Computed values

| Formula | Space group | System | Method | Result | observed |
|---|---|---|---|---|---|
| YPt2Ge2 | P4/nmm | - | DFT (r2SCAN) | cell parameter a 4.287 angstrom; unit-cell parameter c 10.04 angstrom; crystallographic density D_x 11.24 g/cm^3; avg. NN distance r_NN 2.623 angstrom; shortest interatomic distance d_min 2.420 angstrom | - |
| Ra2LaMoO6 | I4/mmm | F substituting for O, 1 in 18 | DFT (r2SCAN) | cell parameter a 6.170 angstrom; unit-cell parameter c 8.695 angstrom; ⟨d_NN⟩ at the dopant site 2.162 angstrom; relative change in volume per atom 0.771 % | - |
| Cu2 Mg1 Pd3 | No. 164 | - | DFT (r2SCAN) | cell parameter a 4.275 angstrom; unit-cell parameter c 5.246 angstrom; crystallographic density D_x 9.412 g/cm^3; avg. NN distance r_NN 2.590 angstrom; shortest interatomic distance d_min 2.575 angstrom | - |
| Cu2 Sc1 Si2 | No. 129 | - | DFT (PBEsol) | cell parameter a 3.749 angstrom; unit-cell parameter c 10.16 angstrom; crystallographic density D_x 5.309 g/cm^3; avg. NN distance r_NN 2.409 angstrom; mean separation ⟨d⟩ between scandium and its 16 closest neighbors 3.019 angstrom | - |
| Ni8 Ta1 | No. 139 | - | DFT (r2SCAN) | cell parameter a 7.534 angstrom; unit-cell parameter c 3.537 angstrom | - |
| fluorite-type PtSn2 | - | Pt-site W, 1 in 8 | DFT (r2SCAN) | cell parameter a 6.473 angstrom; average distance from the impurity site to the 8 nearest atoms 2.784 angstrom; relative change in volume per atom -0.378 % | - |
| MoAl12 | Im-3 | Nb substituting for Al, 1 in 48 | DFT (r2SCAN) | cell parameter a 7.542 angstrom; average distance from the impurity site to the 11 nearest atoms 2.820 angstrom; relative change in volume per atom 0.279 % | - |
| Sn2 Sr1 Te3 | No. 12 | Te-site P (site 1 of 2), 1 in 15 | DFT (r2SCAN) | cell parameter a 7.863 angstrom; unit cell dimension b 13.79 angstrom; unit-cell parameter c 4.570 angstrom; average distance from the impurity site to the 6 nearest atoms 2.928 angstrom; relative change in volume per atom -2.296 % | - |
| Mo1 Pd1 Ti2 | No. 225 | - | DFT (r2SCAN) | cell parameter a 6.266 angstrom; crystallographic density D_x 8.049 g/cm^3; avg. NN distance r_NN 2.713 angstrom; shortest interatomic distance d_min 2.713 angstrom | - |
| Bi2 Rh3 S2 | No. 166 | Rh-site Mn, 1 in 12 | DFT (r2SCAN) | cell parameter a 5.930 angstrom; unit-cell parameter c 13.40 angstrom; average distance from the impurity site to the 2 nearest atoms 2.282 angstrom; relative change in volume per atom 0.712 % | - |
| In1 Ni5 Se1 | No. 123 | Se-site I, 1 in 4 | DFT (r2SCAN) | cell parameter a 3.727 angstrom; unit-cell parameter c 6.714 angstrom; average distance from the impurity site to the 8 nearest atoms 2.482 angstrom; relative change in volume per atom 2.626 % | - |
| B-vanadium(V) oxide | - | - | hybrid DFT (HSE06) | cell parameter a 11.77 angstrom; unit cell dimension b 4.642 angstrom; unit-cell parameter c 5.388 angstrom | a = 11.964, b = 4.699, c = 5.325 Å (powder, on the paper's own axes) |
| HfAuCu4 | F-43m | Nb substituting for Hf, 1 in 4 | DFT (r2SCAN) | cell parameter a 6.872 angstrom; average distance from the impurity site to the 16 nearest atoms 2.868 angstrom; relative change in volume per atom -0.744 % | - |
| La2YAlO6 | R-3 | - | DFT (r2SCAN) | cell parameter a 5.754 angstrom; unit-cell parameter c 13.64 angstrom | - |
| 21R-SiC | R3m | In substituting for Si (site 5 of 7), 14.3% In | DFT (r2SCAN) | cell parameter a 3.116 angstrom; unit-cell parameter c 55.24 angstrom; average distance from the impurity site to the 4 nearest atoms 2.174 angstrom; relative change in volume per atom 7.030 % | - |
| Au3 Bi1 Mg4 | No. 166 | - | DFT (r2SCAN) | cell parameter a 4.649 angstrom; unit-cell parameter c 25.83 angstrom | - |
| Mg1 Rh6 Si4 | No. 187 | Si-site Sb (9-fold site), 1 in 12 | DFT (r2SCAN) | cell parameter a 7.092 angstrom; unit-cell parameter c 3.622 angstrom; average distance from the impurity site to the 9 nearest atoms 2.601 angstrom; relative change in volume per atom 2.258 % | - |
| Rh1 Ta1 Zr2 | No. 123 | Ta-site Sn, 1 in 8 | DFT (r2SCAN) | cell parameter a 3.288 angstrom; unit-cell parameter c 7.032 angstrom; average distance from the impurity site to the 14 nearest atoms 3.166 angstrom; relative change in volume per atom 0.331 % | - |
| CoNiCu5 | I4mm | Fe substituting for Ni, 1 in 5 | DFT (r2SCAN) | cell parameter a 2.502 angstrom; unit-cell parameter c 25.20 angstrom; average distance from the impurity site to the 12 nearest atoms 2.508 angstrom; relative change in volume per atom 0.582 % | - |
| Au1 Ir1 Ti4 | No. 123 | Ir-site Cu, 1 in 4 | DFT (r2SCAN) | cell parameter a 3.026 angstrom; unit-cell parameter c 10.58 angstrom; average distance from the impurity site to the 8 nearest atoms 2.668 angstrom; relative change in volume per atom -0.070 % | - |
| Bi2 Sb1 Sr4 | No. 122 | Sb-site Sn, 1 in 4 | DFT (r2SCAN) | cell parameter a 10.15 angstrom; unit-cell parameter c 10.10 angstrom; average distance from the impurity site to the 8 nearest atoms 3.616 angstrom; relative change in volume per atom 0.597 % | - |
| Cu1 Mo4 Nb1 Pt2 | No. 115 | - | DFT (r2SCAN) | cell parameter a 4.943 angstrom; unit-cell parameter c 5.031 angstrom | - |
| Ag1 Cu2 S4 Ti1 | No. 121 | S-site Br, 1 in 16 | DFT (r2SCAN) | cell parameter a 5.470 angstrom; unit-cell parameter c 10.72 angstrom; average distance from the impurity site to the 4 nearest atoms 2.811 angstrom; relative change in volume per atom 1.686 % | - |
| Cd1 Fr2 Se2 | No. 72 | - | DFT (r2SCAN) | cell parameter a 7.742 angstrom; unit cell dimension b 14.87 angstrom; unit-cell parameter c 7.074 angstrom | - |
| Mo7 Ti1 | No. 123 | Mo-site Nb (site 2 of 4), 1 in 28 | DFT (r2SCAN) | cell parameter a 4.458 angstrom; unit-cell parameter c 6.310 angstrom; average distance from the impurity site to the 8 nearest atoms 2.760 angstrom; relative change in volume per atom 0.539 % | - |
| Bi1 O6 Sc1 Sr2 | No. 14 | Sc-site Hf, 1 in 4 | DFT (r2SCAN) | cell parameter a 5.806 angstrom; unit cell dimension b 5.866 angstrom; unit-cell parameter c 10.07 angstrom; average distance from the impurity site to the 6 nearest atoms 2.077 angstrom; relative change in volume per atom 1.525 % | - |
| B1 La1 Ni1 Rh2 | No. 10 | Ni-site Fe, 1 in 6 | DFT (r2SCAN) | cell parameter a 4.094 angstrom; unit cell dimension b 4.264 angstrom; unit-cell parameter c 4.263 angstrom; average distance from the impurity site to the 2 nearest atoms 2.054 angstrom; relative change in volume per atom 0.373 % | - |
| Hf1 O6 Sr2 Ti1 | No. 12 | Ti-site Zr, 1 in 4 | hybrid DFT (HSE06) | cell parameter a 9.823 angstrom; unit cell dimension b 5.689 angstrom; unit-cell parameter c 5.708 angstrom; average distance from the impurity site to the 6 nearest atoms 2.060 angstrom; relative change in volume per atom 2.039 % | - |
| ordered Ga2Se1.5Te1.5 | No. 8 | - | hybrid DFT (HSE06) | cell parameter a 13.35 angstrom; unit cell dimension b 4.085 angstrom; unit-cell parameter c 11.86 angstrom; crystallographic density D_x 5.096 g/cm^3; avg. NN distance r_NN 2.451 angstrom; lattice angle β of the conventional cell 115.2 ° | - |
| K1 Li2 Sb1 | No. 160 | Sb-site Bi, 1 in 8 | DFT (PBEsol) | cell parameter a 4.773 angstrom; unit-cell parameter c 18.19 angstrom; average distance from the impurity site to the 6 nearest atoms 2.819 angstrom; relative change in volume per atom 0.641 % | - |
| Hf1 S8 Ti2 Zr1 | No. 12 | - | HSE06+D3 | cell parameter a 13.29 angstrom; unit cell dimension b 3.519 angstrom; unit-cell parameter c 12.19 angstrom; crystallographic density D_x 4.069 g/cm^3; avg. NN distance r_NN 2.444 angstrom; lattice angle β of the conventional cell 117.1 ° | - |
| In3GaP2Sb2 | P3m1 | Sn substituting for In (next to 3 P and 1 Sb), 16.7% Sn | DFT (r2SCAN) | cell parameter a 4.371 angstrom; unit-cell parameter c 14.06 angstrom; average distance from the impurity site to the 4 nearest atoms 2.667 angstrom; relative change in volume per atom 1.111 % | - |